{"formula": "Pd2S3Br", "sg": "C2/m", "xc": "HSE", "computed direct band gap [eV]": 1.47}
{"formula": "trigonal Li2IrF6", "sg": "#162", "xc": "r²SCAN", "computed direct band gap [eV]": 0.57}
{"formula": "tetradymite-type Sb2Te2Se", "sg": "R-3m", "xc": "HSE", "computed direct band gap [eV]": 0.39, "experimental value": "band gap 0.34 eV (296 K, optical transmission)"}
{"formula": "trigonal Ir2Se2BrCl", "sg": "#156", "xc": "HSE", "computed direct band gap [eV]": 2.44}
{"formula": "LaYCl6", "sg": "P-3", "xc": "HSE", "computed direct band gap [eV]": 5.54}
{"formula": "vacancy-ordered double perovskite Rb2SnI6", "sg": "#128", "xc": "HSE", "computed direct band gap [eV]": 1.38}
{"formula": "trigonal HfO2", "sg": "#164", "xc": "r2SCAN+rVV10", "computed direct band gap [eV]": 5.41, "experimental value": "HfO2 (monoclinic, P21/c): smallest direct gap 5.61 eV (powder, 300 K, diffuse reflectance)"}
{"formula": "orthorhombic SiO2", "sg": "#74", "xc": "HSE", "computed direct band gap [eV]": 7.17, "crystal density [g/cc]": 1.80, "energy above the convex hull of competing phases [meV atom⁻¹]": 10, "experimental value": "SiO2 (P42/mnm): optical gap 8.75 eV (single crystal, 290 K, optical absorption threshold); SiO2 (amorphous, fused quartz fiber): density 2.2 g/cm³"}
{"formula": "anti-La2O3-type Mg3N2", "xc": "r2SCANh", "computed direct band gap [eV]": 3.01, "crystal density [g/cc]": 2.96, "energy above the convex hull of competing phases [meV atom⁻¹]": 133, "experimental value": "Mg3N2 (Ia-3): band gap 2.8 eV, density 2.712 g/cm³ (298 K)"}
{"formula": "rhombohedral Pb2ScNbO6", "sg": "#160", "xc": "r2SCAN+rVV10", "computed direct band gap [eV]": 3.40, "experimental value": "Pb2ScNbO6 (alloy, Pm-3m): band gap 3.2 eV (optical absorption edge)"}
{"formula": "Cs3LuI6", "sg": "C2", "xc": "HSE", "computed direct band gap [eV]": 4.86}
{"formula": "rhombohedral ZrIBr", "sg": "#166", "xc": "r2SCAN+rVV10", "computed direct band gap [eV]": 1.05}